Computed values

With DFT (LDA), we obtain for L10 CuNi a formation energy per atom of 0.06 eV per atom. With DFT-PBEsol, we obtain for AlCu (P3m1, #156) a density ρ of 5.580 g/cm^3, an average nearest-neighbor distance of 2.533 angstrom, a unit cell dimension a of 2.744 angstrom, a c-axis length of 8.261 angstrom and an avg. NN distance at the Cu site (12 neighbors) of 2.638 angstrom. Measurements on AlCu (body-centered orthorhombic) find a density of 5.13 g/cm³. With PBE+D3(BJ), we obtain for AlBAs₂ (P4̄m2, #115) an average electron effective mass of 0.22 m₀. Calculations on zincblende gallium(III) arsenide (+1.2% uniaxial strain parallel to [110]) with HSE06@PBE yield a calculated energy band gap of 1.02 eV. In the lab, unstrained GaAs (sphalerite, F-43m) shows a band gap of 1.43 eV (at Γ). With DFT (LDA), we obtain for CdCS₃ (R3̄c, #167) a mean atomic volume of 18.7 Å³/atom. Calculations on In₂BAs₂Sb (I4̄m2, #119) with revPBE+D3(BJ) yield an average DOS within approximately ±0.2 eV of the Fermi level of 0.200 states/eV per atom. Calculations on barium metal (Fm3̄m, #225) with DFT-PBE yield an average DOS within approximately ±0.4 eV of the Fermi level of 1.766 states/eV per atom. With hybrid DFT (HSE06), we obtain for tetragonal PTO (P4mm, #99) (biaxial ε∥ = -0.8%, (001) plane) a calculated smallest direct gap of 3.973 eV. Calculations on D022-TiGa3 (I4/mmm) (+1% biaxial strain in the (001) plane) with DFT-PBEsol yield a unit cell dimension a of 3.783 angstrom, a c-axis length of 8.632 angstrom, a density ρ of 6.911 g/cm^3, an average nearest-neighbor distance of 2.675 angstrom, a minimum first-shell distance around Ga of 2.675 angstrom and a maximum distance from Ga to its first-shell neighbors of 2.870 angstrom. Experimentally, unstrained TiGa3 (I4/mmm) has a = 3.795, c = 8.748 Å (diffraction). Calculations on AlGaN₂ (R3̄m, #166) (+0.8% uniaxial strain parallel to [0001]) with DFT-PBEsol yield a polycrystalline transverse sound velocity of 5.492 km/s and a Debye temperature derived from elastic moduli of 871.9 K. Calculations on MoWN₂ (P6̄m2, #187) with DFT-PBE yield an average DOS within approximately ±0.2 eV of the Fermi level of 0.547 states/eV per atom and an average vF of 6.051 10⁵ m/s. With DFT (r2SCAN), we obtain for β-cristobalite SiO2 (I-42d) (at 2 GPa) an average electron effective mass of 0.53 m₀. As measured, SiO2 (amorphous) has an electron mass of 0.5 m_e (film, tunnelling effective mass, thermally grown thin oxide, Fowler-Nordheim tunnelling). Calculations on IrHf₂ (I4/mcm, #140) with MACE-MPA-0 (machine-learned potential) yield a formation energy per atom of -0.70 eV per atom. Calculations on InAl2N3 (I-4m2) (-3% biaxial strain in the (001) plane) with PET-OMat-S (machine-learned potential) yield a mean atomic volume of 11.9 Å³/atom. With DFT-PBEsol, we obtain for aurostibite (gold diantimonide) (under an applied pressure of 8 GPa) an average DOS within approximately ±0.4 eV of the Fermi level of 0.381 states/eV per atom, an arithmetic mean of the Voigt and Reuss shear moduli of 33.87 GPa, a modulus of elasticity (Hill average) of 93.30 GPa, an elastic constant C11 of 186.3 GPa, an elastic constant C12 of 97.04 GPa and an elastic constant C44 of 28.13 GPa. Calculations on Ba₄SO₃ (Pm3̄m, #221) with DFT-PBEsol yield a compression modulus of 63 GPa.